Computed values

Q: What does SevenNet-l3i5 (machine-learned potential) give for CdAg2Ge (space group Fm-3m, cubic) (remark: without LO-TO splitting)?
A: The maximum zone-center phonon frequency (no LO-TO splitting) is 123 cm-1.

Q: What does PET-MAD-S 1.6 (machine-learned potential) give for LaTiAl4 (space group P6/mmm, hexagonal) (+4.5% uniaxial deformation along [11-20]) (remark: without LO-TO splitting)?
A: The maximum zone-center phonon frequency (no LO-TO splitting) is 356 cm-1.

Q: What does GGA-PBEsol give for BN (space group F-43m, cubic) ((111) plane strained biaxially by -1.5%) (remark: without LO-TO splitting)?
A: The maximum zone-center phonon frequency (no LO-TO splitting) is 1099 cm-1.
As measured, unstrained BN (zinc blende, F-43m) has a highest zone-centre phonon of 1055 cm⁻¹ (UV Raman).

Q: What does GGA-PBEsol give for GeSiO4 (space group C2221) (+2% uniaxial strain along [001]) (remark: without LO-TO splitting)?
A: The maximum zone-center phonon frequency (no LO-TO splitting) is 1100 cm-1.

Q: What does SevenNet-l3i5 (machine-learned potential) give for LuTaO4 (space group P-4m2, tetragonal) (remark: without LO-TO splitting)?
A: The maximum zone-center phonon frequency (no LO-TO splitting) is 676 cm-1.

Task: estimate the LDA result for NiZnSn2 (space group P-3m1, trigonal) (P = 7.5 GPa) (remark: without LO-TO splitting).
Answer: maximum zone-center phonon frequency (no LO-TO splitting) 281 cm-1

Q: What does PET-OMat-S (machine-learned potential) give for Zn2Pb (space group Fd-3m) (remark: without LO-TO splitting)?
A: The maximum zone-center phonon frequency (no LO-TO splitting) is 158 cm-1.

Task: estimate the MACE-MPA-0 (machine-learned potential) result for AuCuSi4Sn4 (space group C2, monoclinic) (remark: without LO-TO splitting).
Answer: maximum zone-center phonon frequency (no LO-TO splitting) 335 cm-1

Task: estimate the LDA result for an atomically thin sheet of ZrSSe (both in-plane lattice constants changed by +1%) (remark: without LO-TO splitting).
Answer: maximum zone-center phonon frequency (no LO-TO splitting) 319 cm-1

Q: What does PET-OMat-S (machine-learned potential) give for rock salt ZnTe (remark: without LO-TO splitting)?
A: The maximum zone-center phonon frequency (no LO-TO splitting) is 42 cm-1.
Experimentally, ZnTe (F-43m) has a highest zone-centre phonon of 176.8 cm⁻¹ (inelastic neutron scattering at room temperature).

Q: What does PET-MAD-S 1.6 (machine-learned potential) give for AuAg9In2 (space group Cmmm, orthorhombic) (remark: without LO-TO splitting)?
A: The maximum zone-center phonon frequency (no LO-TO splitting) is 149 cm-1.

Q: What does PBE+D3(BJ) give for WMoS2Se2 (space group P3m1) (remark: without LO-TO splitting)?
A: The maximum zone-center phonon frequency (no LO-TO splitting) is 437 cm-1.

Q: What does vdW-DF2 give for AlCu (space group P-6m2) (+1.6% biaxial strain in the (0001) plane) (remark: without LO-TO splitting)?
A: The maximum zone-center phonon frequency (no LO-TO splitting) is 277 cm-1.

Task: estimate the PET-OMAD-S (machine-learned potential) result for B2 RuTi (remark: without LO-TO splitting).
Answer: maximum zone-center phonon frequency (no LO-TO splitting) 216 cm-1

Task: estimate the LDA result for SiH (space group P-3m1, trigonal) ((0001) plane strained biaxially by -3%) (remark: without LO-TO splitting).
Answer: maximum zone-center phonon frequency (no LO-TO splitting) 2121 cm-1

Task: estimate the GGA-PBE result for cuprite (Cu2O) (+1.5% shear, axes [001] and [110]) (remark: without LO-TO splitting).
Answer: maximum zone-center phonon frequency (no LO-TO splitting) 611 cm-1
When unstrained Cu2O (Pn-3m) is measured, the highest zone-centre phonon is 79 meV (Γ4- (Γ15-) mode).